DFT results

formula	space group	experiment	theory	result
orthorhombic cesium lead bromide	Pnma	a = 8.258 Å (powder XRD, on the paper's own axes), density 4.86 g/cm³ (orthorhombic)	DFT-PBEsol	lattice constant a 9.685 Å; lattice constant b 4.546 Å; lattice constant c 16.66 Å; density 5.252 g/cm³; mean distance to the nearest neighbour 3.088 Å; shortest distance between two atoms 2.863 Å
Ca3BAsO3	P63/mmc	-	DFT-PBE	lattice constant a 5.114 Å; lattice constant c 12.18 Å
PtSeTe	P3m1	-	DFT-PBEsol	lattice constant a 3.912 Å; lattice constant c 4.915 Å; density 10.24 g/cm³; mean distance to the nearest neighbour 2.599 Å; shortest distance between two atoms 2.577 Å
TaNbN	P31m	-	DFT-r2SCAN	lattice constant a 5.298 Å; lattice constant c 4.959 Å